LaRh₃Al₂ in P6/mmm | r²SCAN+SOC | volume: 17 Å³ per atom
Ca4Si2Se7S in Pm, +1.6% biaxial strain in the (100) plane | GGA-PBEsol | lowest optical phonon at the zone centre (negative if imaginary): 19.65 cm⁻¹ | mean electronic relative permittivity: 6.185 | long-wavelength refractive index (mean over directions): 2.487
ordered Hf₀.₅Ti₁.₅C in Pm | PET-OMat-S (machine-learned potential) | bulk modulus: 135 GPa
BiSO₃F in P2₁/m | GGA-PBEsol | volume: 17 Å³ per atom
ordered Sn₀.₅Ge₀.₁₂₅Si₀.₃₇₅ in Pmm2 | HSE03 | volume: 28 Å³ per atom
FePd₂Cu in P4/mmm, -1.5% uniaxial strain along [001] | optPBE-vdW | net magnetic moment: 0.9 μB per atom
Ga₂Al₂P₃Bi in P3m1 | GFN1-xTB (tight binding) | bulk modulus: 56 GPa
GaBrI₂ in P-1 | LDA | mean electron effective mass: 0.85 electron masses
NaAlSe2S in Cm | r²SCAN | mean distance from the Al site to its 8 nearest neighbours: 2.994 Å
Pt₂CuZn in Pmm2 | HSE | calculated band gap: 0.0 eV
gamma-Ni₂SiO₄ | r²SCAN | volume: 9 Å³ per atom [measured: volume 9.30 Å³/atom (296 K, diffraction)]
RhCu₂ in C2/m | WC | density of states within about 0.2 eV of the Fermi level: 1.260 states/eV per atom
Ag₃Mg₂BiO₆ in C2/m, on the lattice of Na3Mg2BiO6 | HSE (remark: doubtful) | calculated smallest direct gap: 1.414 eV
Nb2Ga3Pd3 in C222 | HSEsol | calculated band gap: 0.0 eV
ordered Ga₀.₈In₀.₂As in I-4m2 | GGA-PBEsol | shear modulus (Hill average): 38.50 GPa | Young's modulus (Hill average): 96.64 GPa | elastic constant C11: 124.0 GPa | elastic constant C12: 24.44 GPa | elastic constant C13: 48.11 GPa | elastic constant C33: 102.8 GPa
TiRuRh₂ in P4/mmm | r²SCAN | volume: 14 Å³ per atom